DFT results

SnGeS2Te2 (Pm), at 6 GPa by PBE+D3(BJ) → calculated energy band gap 0.0 eV
δ′-niobium(III) nitride (P6₃/mmc, no. 194), uniaxial [0001] strain of +0.8% by PBE → calculated energy band gap 0.0 eV; vs experiment: unstrained NbN (phase not stated): band gap = 0 eV (a metal, no gap)
orthorhombic antimony(III) selenide (Pnma, no. 62), (100) plane strained biaxially by -1.5% by r²SCAN+D4 (remark: doubtful: the k-points may have missed a band edge, or a crossing of bands) → calculated energy band gap 1.1 eV; vs experiment: unstrained Sb2Se3 (orthorhombic, Pnma): band gap = 1.2 eV (0 K, approximate)
sapphire (aluminium oxide) by PBE → calculated energy band gap 6.1 eV; vs experiment: band gap = 8.8 eV
wurtzite aluminium arsenide, (10-10) plane strained biaxially by +3.6% by HSE06@PBE → calculated energy band gap 1.9 eV; vs experiment: unstrained AlAs (F-43m): band gap = 2.16 eV
BiInS₃, sheet by LDA → calculated energy band gap 1.6 eV
La₂NiO₄ (Fmmm, no. 69), (110) plane strained biaxially by -1.2% by PBEsol (remark: doubtful: the gap is so narrow that the bands may be crossed or inverted) → calculated energy band gap 0.1 eV; vs experiment: unstrained La2NiO4 (Cmce): optical gap = 4.0 eV (for charge-transfer excitations, at an unstated temperature)
HfTi₃O₈ (P-42m, no. 111), in the HfZr₃O₈ lattice by GW (G₀W₀@PBE) → calculated energy band gap 3.3 eV